{"formula": "rock-salt silver monochloride", "sg": "Fm-3m, No. 225", "xc": "PBEsol", "atomic volume [Å3/atom]": 20, "experimental value": "volume 21.33 Å³/atom (diffraction)"}
{"formula": "Li2In2GeS6", "sg": "Cc, No. 9", "xc": "BLYP", "atomic volume [Å3/atom]": 25, "experimental value": "volume 22.29 Å³/atom (296 K, diffraction)"}
{"formula": "PtHg2", "sg": "P4/mmm", "xc": "r2SCAN0", "atomic volume [Å3/atom]": 22, "experimental value": "volume 21.33 Å³/atom (diffraction)"}
{"formula": "caesium nitrate", "sg": "P3_1, No. 144", "xc": "MACE-MPA-0 (a learned potential that was trained on PBE), at its own relaxed structure and not DFT's", "atomic volume [Å3/atom]": 19, "experimental value": "volume 17.70 Å³/atom (diffraction)"}
{"formula": "Ti2Ag", "sg": "I4/mmm", "xc": "PET-OMat (a learned potential that was trained on PBE), at its own relaxed structure and not DFT's", "atomic volume [Å3/atom]": 17}
{"formula": "beta-NiGa", "xc": "vdW-DF3-opt2", "atomic volume [Å3/atom]": 12, "experimental value": "volume 12.09 Å³/atom (diffraction)"}
{"formula": "Fe2Ge3", "sg": "P-4c2", "xc": "BEEF-vdW", "atomic volume [Å3/atom]": 14}
{"formula": "klockmannite cupric selenide", "sg": "P6_3/mmc, No. 194", "xc": "revTPSS", "atomic volume [Å3/atom]": 20, "experimental value": "volume 19.31 Å³/atom (diffraction)"}